Calculated properties

AlO(OH) [R3m] was studied in a switching path (energies and Berry phases in r²SCAN+D4), where its intrinsic coercive field equals 7.6 MV/cm.
Within r²SCAN, AlCu2Sr [R-3m, #166] is found to have a magnetic moment per atom of 0.00 μB per atom.
Within r²SCAN, titanite-type TiCaGeO5 [P21/c, #14] is found to have a ρ of 4.12 g/cm³, an energy relative to competing phases of -16 meV/atom and a cohesion energy of 5.97 eV per atom.
Ta3LiN4 [Pnnm, #58] was studied in r²SCAN, where its magnetic moment per atom equals 0.00 μB per atom.
Al2PbS4 [I-4, #82] was studied in HSE, where its calculated lowest direct bandgap equals 3.17 eV.
In2LaI5 [Amm2, #38] was studied in HSE06+D3, where its formation energy per atom equals -1.08 eV per atom.
TiGe [Pnma, #62] was studied in r²SCAN, where its magnetic moment per atom equals 0.00 μB per atom.
BaNa2Rb2P2 [R-3m, #166] was studied in r²SCAN+rVV10, where its static k value equals 15.2.
CdTl2SiTe4 [I-42m, #121] was studied in r²SCAN+rVV10 (remark: without LO-TO splitting), where its highest Γ-point phonon frequency equals 336 1/cm.
Within GGA-PBEsol, Rh3Ca4H12 [Im-3m, #229] is found to have a bulk resistivity at room temperature of 3.9 micro-ohm cm.
Within r²SCAN+rVV10, SnCuAcSe3 [Cmcm, #63] is found to have a ρ of 7.05 g/cm³, an energy relative to competing phases of 92 meV/atom and a cohesion energy of 4.40 eV per atom.
ReSrN3 [Cc, #9] was studied in BEEF-vdW, where its volume per atom equals 20.6 Å³/atom.
Within HSE, Ga2TeSe2 [Cc] is found to have a calculated Eg of 1.33 eV.
Within HSE, Al2O3 [P-3m1, #164] is found to have a calculated Eg of 6.52 eV. In the lab, Al2O3 (hR10, R-3c) shows a band gap of 8.7 eV (ceramic, >99% purity).
Within phonons alone in PBEsol, at 300 K, V2C [P-3m1, #164] is found to have an electron λ_mfp(300 K) of 9.0 nm.
V2ZrO6Br2 [P-3m1, #164] was studied in r²SCAN, where its calculated Eg equals 1.90 eV.
Be2MgN2 [P-3m1, #164] (temperature: 300, carriers: holes, doping: 19) was studied in AMSET in r²SCAN with spin-orbit coupling, where its AMSET thermopower at 300 K for 10¹⁹ cm⁻³ hole doping equals 375 μV K⁻¹.
Al3AgLa [I4mm, #107] was studied in r²SCAN, where its bulk resistivity at room temperature equals 18.3 micro-ohm cm.
Within r²SCAN, Zr2MoP2 [P4/mbm] is found to have a formation energy per atom of -1.09 eV per atom.
Within GGA-PBEsol, InCuLa [P-62m, #189] is found to have a formation energy per atom of -0.40 eV per atom.
Within r²SCAN, TaYB4 [P6/mmm, #191] is found to have a ρ of 8.39 g/cm³, an energy relative to competing phases of -51 meV/atom, a cohesion energy of 6.93 eV per atom and an electronic DOS g(EF) of 0.15 per eV per atom.
IrScY2Cl3 [P21/m, #11] was studied in GGA-PBEsol, where its formation energy per atom equals -1.65 eV per atom.
Ba2RbSbO [P4/mmm, #123] was studied in r²SCAN+rVV10, where its formation energy per atom equals -1.70 eV per atom.
Within HSE, Ti2SrBaO6 [R3m, #160] is found to have a calculated Eg of 3.72 eV. In the lab, Ti2SrBaO6 (alloy, Pm-3m) shows a band gap of 3.46 eV (film, optical absorption edge).